First-principles data

* GeSSe (P3m1, trigonal), uniaxial strain ε = -1% along [0001]: DFT (LDA) cell volume per atom 19.9 Å³/atom
* kotulskite (palladium monotelluride) (P6$_3$/mmc, hexagonal): DFT-r2SCAN (remark: without LO-TO splitting) highest optical phonon frequency at Γ 166 cm^-1
* zinc-blende CdTe (F-43m): DFT (LDA) (remark: without LO-TO splitting) highest optical phonon frequency at Γ 149 cm^-1 [observed: highest zone-centre phonon 141 cm⁻¹ (Raman scattering)]
* chalcopyrite copper gallium sulfide (I-42d, tetragonal): PET-OMAD-S (machine-learned potential) elastic stiffness constant C$_{44}$ 48.54 GPa, Voigt-Reuss-Hill Poisson ratio ν$_{VRH}$ 0.320, longitudinal sound speed in the polycrystalline material 5.355 km s⁻¹, transverse wave speed c$_T$ in a polycrystalline solid 2.758 km s⁻¹, Θ$_D$ (elastic) 349.1 K [observed: Debye temperature 356 K (limit T to 0 K)]
* Hf (Fm-3m): DFT-r2SCAN electron-phonon coupling constant λ 0.984, mean free path of electrons at 300 K 2.594 nm [observed: Hf (P63/mmc): electron–phonon coupling constant 0.34 (empirical, from tunnelling, Tc and specific heat)]
* NaBi (P4/mmm, tetragonal): DFT-PBEsol (remark: doubtful: the k-mesh, or the interpolation on it, may be too coarse) electronic DOS in a window of about ±0.2 eV centered on the Fermi energy 0.386 states/eV per atom
* MoNbAlC (P-6m2, hexagonal): DFT (LDA) electronic DOS in a window of about ±0.2 eV centered on the Fermi energy 0.413 states/eV per atom
* NaI (Fm-3m): PET-OMAD-S (machine-learned potential) (remark: without LO-TO splitting) highest optical phonon frequency at Γ 113 cm^-1 [observed: NaI (Fm-3m): highest zone-centre phonon 115 cm⁻¹ (film, far-infrared transmission)]
* alpha-titanium, biaxial ε$_∥$ = -1.5%, (0001) plane: PW91 calculated VBM–CBM gap 0.00 eV [observed: unstrained Ti (P63/mmc): band gap 0 eV (a metal, no gap)]
* GaBP$_2$ (P-4m2, tetragonal), biaxial ε$_∥$ = +1%, (001) plane: PBEsol on HSE06 bands + spin-orbit coupling (remark: doubtful) electron mobility averaged over all directions at 300 K 1114 cm² V⁻¹ s⁻¹, μ$_n$ (∥ strain plane, avg., 300 K) 836.4 cm² V⁻¹ s⁻¹, cross-plane electron mobility (normal to the strained plane, 300 K) 1668 cm² V⁻¹ s⁻¹, p-type carrier mobility at 300 K, perpendicular to the plane of applied strain 705.6 cm² V⁻¹ s⁻¹
* NiSb (nickel antimonide) (P6$_3$/mmc, hexagonal), constrained to the NiAs lattice: DFT-PBEsol bulk elastic modulus 308 GPa
* GaBPSb (P3m1, trigonal): DFT-PBE enthalpy of formation -0.02 eV/atom